DFT results

| Crystal | Symmetry | System | experiment | Theory | Mean atomic volume [A^3/atom] |
|---|---|---|---|---|---|
| BaCaSn2O6 | Amm2 | - | - | SevenNet-0 (machine-learned potential) | 14.1 |
| tetragonal Ru2CaSrO6 | I-42m, no. 121 | - | - | MACE-MPA-0 (machine-learned potential) | 12.2 |
| epsilon-TaN | P-62m, no. 189 | - | volume = 11.34 Å³/atom (diffraction) | PET-OMAD-S (machine-learned potential) | 11.2 |
| CoPt2NiSi4 | Pm | - | - | DFT (PBE) | 13.6 |
| trigonal ordered Ge0.2Si0.8C | P3m1, no. 156 | - | - | PET-MAD-S 1.6 (machine-learned potential) | 10.7 |
| orthorhombic Fe2Co | Cmmm, no. 65 | - | - | DFT-LDA | 10.6 |
| cubic TaPb2RuO6 | Fm-3m, no. 225 | - | - | DFT (PBE) | 13.1 |
| SbAsV2O8 | P1 | - | - | r2SCAN meta-GGA | 12.0 |
| monoclinic Nb2YLaO8 | C2, no. 5 | - | - | DFT (PBE) | 13.4 |
| hexagonal CuCo | P-6m2, no. 187 | (10-10) in-plane biaxial strain of -0.8% | - | MEAM (force field) | 11.5 |
| hexagonal Sn2W | P6_222, no. 180 | - | - | PET-MAD-S 1.6 (machine-learned potential) | 19.2 |
| trigonal Ga2In6Se5S3 | P3m1, no. 156 | uniaxial [1-100] strain of -3% | - | PBE+D3(BJ) | 26.5 |
| SiGe | Cm | at 1.5 GPa | - | r2SCAN meta-GGA | 21.1 |
| CuCrS2 | R3m | - | volume = 16.35 Å³/atom (diffraction) | PW91 | 16.7 |
| NiIn2S4 | Fd-3m | - | - | PET-OMat-S (machine-learned potential) | 20.9 |
| Pb3ZrNb2O9 | Cmmm | +2.4% biaxial strain in the (001) plane | - | DFT (PBEsol) | 14.0 |
| PtSSe | P3m1 | - | - | optB86b-vdW | 20.5 |
| orthorhombic PbGeSSe | Amm2, no. 38 | - | - | rev-vdW-DF2 | 24.3 |
| rock-salt BaTe | Fm-3m | - | volume = 42.62 Å³/atom (diffraction) | PET-MAD-S 1.6 (machine-learned potential) | 43.7 |
| orthorhombic ordered Ta0.25Nb0.75N | Pmm2, no. 25 | - | - | SevenNet-0 (machine-learned potential) | 11.1 |
| B27 TiSi | - | (001) in-plane biaxial strain of +3.6% | - | r2SCAN meta-GGA | 15.6 |
| trigonal ordered Cd0.5Zn0.5S | P3m1, no. 156 | uniaxial [0001] strain of +1% | - | AM05 | 22.6 |
| InGaTe2 | R3m | - | - | MACE-MPA-0+D3(BJ) (machine-learned potential) | 31.4 |
| Ag4Cu3In3 | Amm2 | at 20 GPa | - | DFT (PBEsol) | 14.6 |